Simulation summary

Formula; Space group; Case; Functional; Shear modulus of elasticity [GPa]; Modulus of elasticity in tension [GPa]; expt.
RuO₂; Pa3̄, cubic; -; r2SCAN; 159; 399; -
MnRe₃W₁₀Ti₂; R3̄m, rhombohedral; -; r2SCAN; 140; 361; -
TlBiSe2; R-3m; -; r2SCAN+rVV10; 23; 58; -
Sc₂SiAs; Cmcm, orthorhombic; no spin; r2SCAN; 62.1; 153; -
SrBeO2; I-42d; -; r2SCAN; 58; 151; -
wurtzite BP; -; -; r2SCAN; 174; 389; BP (F-43m): shear modulus = 136 GPa, Young's modulus = 362 GPa (polycrystal, nanoindentation)
SnLa₃Te₂; P3̄m1, trigonal; -; r2SCAN; 28; 71; -
MgB₁₂H₉; C2/m, monoclinic; -; r2SCAN; 30; 73; -
Co₅Cu₄Se₈; P4/mmm, tetragonal; -; r2SCAN; 28; 72; -
Mn₃V₂Ge; P6₃/mmc, hexagonal; -; r2SCAN; 62; 142; -
MoMnO₄; Pnma, orthorhombic; -; r2SCAN; 27; 70; -
Fe₄SmB; P6/mmm, hexagonal; -; r2SCAN; 83; 210; -
ZnAl2S4; Fd-3m; -; r2SCAN; 51; 129; -
Li2FeV(P2O7)2; P1; -; r2SCAN+U; 48; 117; -
RuNiNaO₄; Pmc2₁, orthorhombic; -; r2SCAN+U; 74; 187; -
CrTeBr; I4₁md, tetragonal; -; r2SCAN+rVV10; 19; 49; -